Compound; Symmetry; measured; Theory; Remark; Energy of formation [eV per atom]
As2GaIn3Sb2; No. 8; -; SCAN; doubtful: it includes the strain energy of another functional's geometry; -0.23
Pd6SiGe2; P-6; -; TPSS; doubtful: it includes the strain energy of another functional's geometry; -0.61
Ga2NP; No. 160; -; DFT (PBEsol); -; -0.24
ferroelectric orthorhombic hafnium oxide; -; HfO2 (phase not stated): formation enthalpy = -1113.7 kJ/mol, or -3.8476 eV/atom; revPBE; -; -3.26
sodium silver iodide Na2AgI3; No. 164; -; DFT (PBEsol); -; -1.03
gallium bismuthide (GaBi); No. 221; -; DFT (PBE); -; 0.11
yttrium tantalate (YTaO4); No. 12; YTaO4 (M' monoclinic, P2/c): formation enthalpy = -3.571 eV/atom (powder, 298 K, oxide melt solution calorimetry with literature oxide enthalpies); AM05; -; -3.27
AsCl3I3Sb; No. 143; -; PBE+D3(BJ); -; -0.70
tantalum niobium phosphide TaNb3P4; No. 65; -; RPBE; doubtful: it includes the strain energy of another functional's geometry; -0.57
calcium bismuth tantalum oxide Ca2BiTaO6; No. 123; -; RPBE; -; -2.04
strontium palladium mercury oxide Sr2PdHgO4; No. 123; -; DFT (PBE); doubtful: it includes the strain energy of another functional's geometry; -1.50
ClNNbRb; No. 187; -; DFT (PBEsol); -; -0.53